DFT results

| Formula | Symmetry | Case | Functional | Remark | Result | expt. |
|---|---|---|---|---|---|---|
| Cd3Sn2Se2Te3 | C2/m | +1.5% biaxial strain in the (001) plane | r2SCAN | - | mean atomic volume 28 Å3/atom | - |
| AlAuCuInTe4 | I-4, tetragonal | - | HSE06 | - | calculated lowest direct band-gap energy E_dir 0.790 eV | - |
| Al4Co2Cu | I4/mmm, tetragonal | - | r2SCAN | - | a 2.758 Å; lattice parameter c 24.42 Å; density 5.173 g/cm^3; mean NN distance 2.507 Å | - |
| InGaSb2 | P4/mmm | +2% uniaxial strain along [110] | r2SCAN | doubtful: the k-mesh, or the interpolation on it, may be too coarse | elastic strain energy 3.483 meV/atom; uniaxial stress σ (positive in tension) 1.843 GPa | - |
| Ga2Al4N3As3 | Cm | - | MACE-MPA-0 (machine-learned potential) | doubtful: it relaxed to a cell whose proportions differ from the given one's by over 8% | modulus of rigidity (Hill average) 35.35 GPa; Young's modulus (Voigt–Reuss–Hill average) 94.21 GPa; Hill-averaged Poisson ratio 0.332; calculated Vickers hardness (empirical relation) 5.339 GPa; polycrystalline longitudinal sound velocity 5.669 km s⁻¹; polycrystalline transverse sound velocity 2.840 km s⁻¹ | - |
| Co4Cu3Ni | R-3m, rhombohedral | at 7.5 gigapascals | PBEsol+DMFT | - | calculated electronic band gap 0.0 eV | - |
| Co2Ti5 | C2/c, monoclinic | - | HSE06 | - | calculated electronic band gap 0.0 eV | - |
| RhLiZnGa | Pm | +1.5% uniaxial strain along [001] | MACE-MPA-0 (machine-learned potential) | - | elastic strain energy 1.196 meV/atom; uniaxial stress σ (positive in tension) 1.770 GPa | - |
| Sr6AlGaO2 | P4/mmm | P4/mmm order with 33% unlike pairs | r2SCAN | - | near-Fermi-level density of states (DOS, window half-width ≈ 0.4 eV) 0.664 states/eV per atom; energy difference ΔE with respect to the Fm-3m ordered configuration -0.410 meV/atom | - |
| F5SrY | P4/mmm, tetragonal | in the SrLaF5 lattice | HSE06 | - | calculated lowest direct band-gap energy E_dir 8.102 eV | - |
| RbCd4P2Bi | R-3m | - | PBEsol | - | formation energy per atom -0.1 eV per atom | - |
| Sr2Pt3CdSb4 | P-4m2 | - | PBEsol | - | formation energy per atom -0.7 eV per atom | - |
| AgBC4P4 | P-43m, cubic | - | r2SCAN | - | calculated lowest direct band-gap energy E_dir 3.287 eV | - |
| Mn7Pd9 | I4/mmm | - | HSE06 | - | near-Fermi-level density of states (DOS, window half-width ≈ 0.4 eV) 0.190 states/eV per atom; spin polarization ratio near the Fermi energy 12.99 %; largest local magnetic moment (spin contribution) 4.532 μB | - |
| BrCsIRb | P4/mmm, tetragonal | -3% axial strain along [100] at fixed cross-section | optB88-vdW | without LO-TO splitting | highest Γ-point phonon frequency 104 cm^-1 | - |
| GaNiSe2 | Pmm2, orthorhombic | - | MACE-MPA-0 (machine-learned potential) | doubtful: it relaxed to a cell whose proportions differ from the given one's by over 8% | energy difference ΔE with respect to the I-42d ordered configuration 14.88 meV/atom | - |
| TaNi6Ga | P4/mmm | - | r2SCAN | - | near-Fermi-level density of states (DOS, window half-width ≈ 0.2 eV) 0.226 states/eV per atom | - |
| Cl4FePd | I-4, tetragonal | moments aligned ↑↑↓↓ | WC | - | magnetization M 0.0 μ_B/atom | - |
| AgTl5 | P4/mmm | - | WC | doubtful: it includes the strain energy of another functional's geometry | formation energy per atom 0.1 eV per atom | - |
| Co6NiPd5 | Immm, orthorhombic | - | EAM (force field) | doubtful: it relaxed to a cell whose proportions differ from the given one's by over 8%; without LO-TO splitting | highest Γ-point phonon frequency 264 cm^-1 | - |
| β-lead monoxide | Pbcm, orthorhombic | at 4 gigapascals | rev-vdW-DF2 | doubtful | reciprocal of the direction-averaged inverse hole effective mass 1.693 m_e | - |
| Al2InSb3 | Imm2, orthorhombic | shear strain of +0.75% between the [010] and [100] directions | LDA | - | calculated electronic band gap 1.0 eV | - |
| InZr3 | P6_3/mmc, hexagonal | in the Ti3In lattice | MS1 | - | near-Fermi-level density of states (DOS, window half-width ≈ 0.2 eV) 0.796 states/eV per atom | - |
| CdHg3S2Se2 | Cmm2, orthorhombic | - | Stillinger-Weber (force field) | - | frequency of the lowest Γ-point optical mode (negative values denote imaginary frequencies) 69.36 cm^-1 | - |
| CGaHf2 | R3m, rhombohedral | at 4 gigapascals | SCAN+rVV10 | - | ⟨vF⟩ 6.335 10⁵ m/s | - |
| Mn2O3 (dimanganese trioxide) | R-3, rhombohedral | biaxial ε∥ = -1%, (0001) plane | PBEsol | - | largest local magnetic moment (spin contribution) 4.597 μB; elastic strain energy 1.871 meV/atom; mean biaxial stress (tension positive) -2.538 GPa | unstrained Mn2O3 (Pbca): ordered moment 3.1 μB (for Mn, 2 K, neutron powder diffraction) |
| Nb4Ru4CN3 | I4mm | - | r2SCAN | - | near-Fermi-level density of states (DOS, window half-width ≈ 0.4 eV) 0.606 states/eV per atom | - |
| PtW8 | I4/mmm, tetragonal | - | HSE06 | - | mean atomic volume 16 Å3/atom | - |
| KPbBr3 (potassium lead tribromide) | R-3c, rhombohedral | - | DD-RSH-CAM | - | calculated electronic band gap 3.9 eV | - |
| stannite Cu2HgSe4Sn | - | - | AM05 | - | mean atomic volume 25 Å3/atom | volume 24.25 Å³/atom (diffraction) |
| Sr4CaHg | P4/mmm | - | HSE06 | without LO-TO splitting | highest Γ-point phonon frequency 124 cm^-1 | - |
| CaGa3Li | I-4m2, tetragonal | - | PET-MAD-S 1.6 (machine-learned potential) | - | formation energy per atom -0.5 eV per atom | - |